First-principles data

Compound	Symmetry	Case	Theory	Volume [Å³ per atom]	experiment
cubic PdSc₂Ge	Fm-3m	-	r²SCAN	18	-
dhcp La	P63/mmc	no spin	r²SCAN	37	La (P63/mmc): volume = 37.42 Å³/atom (diffraction)
rhombohedral Ba₃ScB₃O₉	R-3	-	r²SCAN	14	Ba3ScB3O9 (P63cm): volume = 13.16 Å³/atom (diffraction)
LiCaNi2Ge2	P-3m1	-	r²SCAN	16	-